formula; space group; system; functional; result; experiment
SnAu2H8; P-1, No. 2; -; r2SCAN+D3(BJ); "lattice constant a 4.588 Å; lattice constant b 4.973 Å; lattice constant c 6.105 Å; density 7.058 g/cm³; mean distance to the nearest neighbour 1.733 Å; shortest distance from Au to its first shell of neighbours 1.700 Å"; -
α-AgSbS2; C2/c; started as C2/c; DFT (r2SCAN); "lattice constant a 12.78 Å; lattice constant b 4.617 Å; lattice constant c 13.26 Å; density 5.043 g/cm³; mean distance to the nearest neighbour 2.455 Å; β of the conventional cell 98.63 °"; a = 12.859, c = 13.227 Å (295 K, powder XRD, on the paper's own axes), density 5.29 g/cm³ (miargyrite, calculated from X-ray cell)
YMn2SnSi; I4mm; +2% uniaxial strain along [110]; DFT (PBEsol); "lattice constant a 3.977 Å; lattice constant c 11.10 Å; density 6.540 g/cm³; mean distance to the nearest neighbour 2.527 Å; shortest distance from Si to its first shell of neighbours 2.340 Å; longest distance from Si to its first shell of neighbours 2.340 Å"; -
TiCoPtAl; Pmma; +0.75% uniaxial strain along [010]; DFT (r2SCAN); "lattice constant a 5.463 Å; lattice constant b 3.707 Å; lattice constant c 5.439 Å; density 9.917 g/cm³; mean distance to the nearest neighbour 2.557 Å; shortest distance from Pt to its first shell of neighbours 2.579 Å"; -
HfCoSi; Pnma; -; DFT (r2SCAN); "lattice constant a 6.360 Å; lattice constant b 3.811 Å; lattice constant c 7.016 Å; density 10.37 g/cm³; mean distance to the nearest neighbour 2.441 Å; shortest distance from Hf to its first shell of neighbours 2.700 Å"; -
C4O2S4; P2_1/c, No. 14; pressurized to 0.5 GPa; HSE06+D3; "lattice constant a 3.928 Å; lattice constant b 10.77 Å; lattice constant c 8.238 Å; density 2.039 g/cm³; mean distance to the nearest neighbour 1.442 Å; shortest distance from O to its first shell of neighbours 1.210 Å"; C4O2S4 (P21/c): a = 3.932, b = 10.886, c = 8.3 Å (on the paper's own axes)
Zr4NbC4; I4/m; -; DFT (r2SCAN); "lattice constant a 7.332 Å; lattice constant c 4.722 Å; density 6.618 g/cm³; mean distance to the nearest neighbour 2.218 Å"; -
BaSrAgBi; F-43m, No. 216; (111) biaxial strain, ε = +1%; DFT (r2SCAN); "lattice constant a 8.267 Å; density 6.370 g/cm³; mean distance to the nearest neighbour 3.529 Å; shortest distance from Sr to its first shell of neighbours 3.516 Å; longest distance from Sr to its first shell of neighbours 3.601 Å; strain normal to the (111) plane -0.748 %"; -
LiIr2AgO6; R3, No. 146; +1% uniaxial strain parallel to [11-20]; DFT (PBEsol); "lattice constant a 5.289 Å; lattice constant c 13.01 Å; density 9.347 g/cm³; mean distance to the nearest neighbour 1.983 Å; shortest distance from O to its first shell of neighbours 1.963 Å; longest distance from O to its first shell of neighbours 2.103 Å"; -
Ti2FePdSb2; I-42d, No. 122; -; hybrid DFT (HSE06); "lattice constant a 6.006 Å; lattice constant c 11.85 Å; density 7.792 g/cm³; mean distance to the nearest neighbour 2.550 Å; shortest distance from Sb to its first shell of neighbours 2.544 Å; longest distance from Sb to its first shell of neighbours 3.196 Å"; -
Ni8In; I4/mmm, No. 139; magnetic ordering: ferromagnetic; DFT (r2SCAN); "lattice constant a 7.599 Å; lattice constant c 3.578 Å; density 9.394 g/cm³; mean distance to the nearest neighbour 2.427 Å"; -
Ag7Cu; P4/mmm, No. 123; -; DFT (r2SCAN); "lattice constant a 2.913 Å; lattice constant c 15.63 Å; density 10.25 g/cm³; mean distance to the nearest neighbour 2.812 Å; shortest distance from Cu to its first shell of neighbours 2.675 Å; longest distance from Cu to its first shell of neighbours 2.913 Å"; -
Ag3AuSe2; R32, No. 155; -; DFT (r2SCAN); "lattice constant a 7.377 Å; lattice constant c 8.516 Å; density 8.422 g/cm³; mean distance to the nearest neighbour 2.641 Å"; Ag3AuSe2 (fischesserite, I4132): density 9.1 g/cm³ (X-ray density)
Ba2AlBiO6; Fm-3m, No. 225; -; hybrid DFT (HSE06); "lattice constant a 8.100 Å; density 7.582 g/cm³; mean distance to the nearest neighbour 2.151 Å"; -
C13H12Cl2N2OZn; P-1, No. 2; pressurized to 2 GPa; HSE06+D3; "lattice constant a 7.860 Å; lattice constant b 8.379 Å; lattice constant c 10.66 Å; density 1.851 g/cm³; mean distance to the nearest neighbour 1.233 Å; shortest distance from O to its first shell of neighbours 1.328 Å"; C13H12Cl2N2OZn (P-1): a = 7.996, b = 9.379, c = 11.06 Å (single crystal, 293 K, single-crystal X-ray diffraction, on the paper's own axes)
SnTaO3; C2, No. 5; (100) biaxial strain, ε = -0.8%; DFT (r2SCAN); "lattice constant a 5.341 Å; lattice constant b 9.112 Å; lattice constant c 6.998 Å; density 6.953 g/cm³; mean distance to the nearest neighbour 2.029 Å; shortest distance from Ta to its first shell of neighbours 1.927 Å"; -
Sn4Zn2S3Se3; C2/m, No. 12; pressurized to 6 GPa; DFT (r2SCAN); "lattice constant a 20.49 Å; lattice constant b 3.897 Å; lattice constant c 6.763 Å; density 6.116 g/cm³; mean distance to the nearest neighbour 2.703 Å"; -
ZrTe5; Cmcm, No. 63; -0.75% uniaxial strain parallel to [001]; r2SCAN+D3(BJ); "lattice constant a 4.023 Å; lattice constant b 14.76 Å; lattice constant c 13.57 Å; density 6.009 g/cm³; mean distance to the nearest neighbour 2.886 Å; shortest distance from Zr to its first shell of neighbours 2.963 Å"; "ZrTe5 (orthorhombic Cmcm): a = 3.98, b = 14.5, c = 13.72 Å (earlier experimental structure determination, on the paper's own axes); unstrained ZrTe5 (Cmcm): density 6.102 g/cm³ (X-ray lattice constants)"
Co3Ni4; I4/mmm, No. 139; +1.6% uniaxial strain parallel to [001]; DFT (PBEsol); "lattice constant a 2.425 Å; lattice constant c 24.77 Å; density 9.386 g/cm³; mean distance to the nearest neighbour 2.425 Å; shortest distance from Co to its first shell of neighbours 2.425 Å; longest distance from Co to its first shell of neighbours 2.459 Å"; -
ordered W0.25Mo0.75Se2; P-6m2, No. 187; (0001) biaxial strain, ε = -1%; HSE06+D3; "lattice constant a 3.231 Å; lattice constant c 26.31 Å; density 7.705 g/cm³; mean distance to the nearest neighbour 2.502 Å; shortest distance from Mo to its first shell of neighbours 2.500 Å; longest distance from Mo to its first shell of neighbours 2.500 Å"; -
ZrSiC2; P3m1, No. 156; (0001) biaxial strain, ε = +2%; DFT (PBEsol); "lattice constant a 3.371 Å; lattice constant c 21.95 Å; density 4.408 g/cm³; mean distance to the nearest neighbour 1.983 Å; shortest distance from Zr to its first shell of neighbours 2.107 Å; longest distance from Zr to its first shell of neighbours 2.243 Å"; -
In3BP4; Amm2; -; DFT (r2SCAN); "lattice constant a 3.942 Å; lattice constant b 7.879 Å; lattice constant c 11.28 Å; density 4.544 g/cm³; mean distance to the nearest neighbour 2.272 Å"; -
Pt2Ni; P-3m1; -; DFT (r2SCAN); "lattice constant a 2.737 Å; lattice constant c 6.547 Å; density 17.55 g/cm³; mean distance to the nearest neighbour 2.595 Å"; -
In2AlGaS4; C2, No. 5; -; DFT (PBEsol); "lattice constant a 9.805 Å; lattice constant b 7.999 Å; lattice constant c 5.926 Å; density 4.066 g/cm³; mean distance to the nearest neighbour 2.442 Å; β of the conventional cell 127.0 °"; -